First-principles data

| crystal | space group | case | method | volume [Å³ per atom] | measured |
|---|---|---|---|---|---|
| TaAsO | #12 | - | DFT (PBEsol) | 20.1 | - |
| K3RbSeTe4 | Imm2 | - | PET-OMat-S (machine-learned potential) | 44.0 | - |
| KBiTi2O6 | #123 | - | PET-OMat-S (machine-learned potential) | 12.2 | - |
| CoPt2NiSi4 | Pm | at 6 GPa | DFT (PBEsol) | 12.9 | - |
| zinc blende InP | - | - | DFT (LDA) | 24.8 | volume 25.27 Å³/atom (diffraction) |
| Sr2CuCl4I2 | #139 | at 3 GPa | DFT (PBE) | 29.7 | - |
| Cs2RbI3 | #139 | - | DFT (PBE) | 59.2 | - |
| BaSeO4 | #216 | - | DFT (PBE) | 19.2 | BaSeO4 (Pnma): volume 15.65 Å³/atom (diffraction) |
| GeSi2N4 | Pm | -0.75% biaxial strain in the (010) plane | PET-OMAD-S (machine-learned potential) | 11.0 | - |
| 51R-SiC | R3m | +3% biaxial strain in the (0001) plane | DFT (PBE) | 11.1 | unstrained SiC (51-layer polytype, R3m): volume 10.34 Å³/atom (diffraction) |
| HfZrGe2O8 | #82 | -1.5% axial strain in the [110] direction | MACE-MPA-0 (machine-learned potential) | 10.7 | - |
| GeSb2SeTe3 | Imm2 | at 2 GPa | DFT (PBEsol) | 28.5 | - |
| CdTiO2S | #123 | - | DFT (PBE) | 15.0 | - |
| ordered Si0.25Ge0.75 | #115 | - | DFT (PBE) | 22.9 | - |
| ordered Hg0.5Zn0.5S | #186 | +0.75% axial strain in the [1-100] direction | PBE+D3(BJ) | 22.3 | - |
| Mo3Pd | #221 | - | EAM (force field) | 17.1 | - |
| Cd2Bi2S4IBr | #8 | - | PET-OMAD-S (machine-learned potential) | 25.2 | - |
| α-HGaO2 | - | - | SevenNet-0 (machine-learned potential) | 8.5 | volume 8.21 Å³/atom (303 K, diffraction) |
| wurtzite AlSb | #186 | - | DFT (PBEsol) | 29.3 | AlSb (F-43m): volume 28.86 Å³/atom (diffraction) |
| rock-salt TiN | Fm-3m | +1.5% biaxial strain in the (001) plane | MEAM (force field) | 9.8 | unstrained TiN (Fm-3m): volume 9.49 Å³/atom (diffraction) |
| CoPtPd2Si4 | Pm | - | MACE-MPA-0 (machine-learned potential) | 14.1 | - |
| Au2Sn5 | #139 | at 8 GPa | TPSS | 21.7 | - |
| NiFeCo | #107 | - | MEAM (force field) | 11.3 | - |
| B1 CaS | - | - | PET-OMat-S+D3(BJ) (machine-learned potential) | 22.4 | volume 23.03 Å³/atom (diffraction) |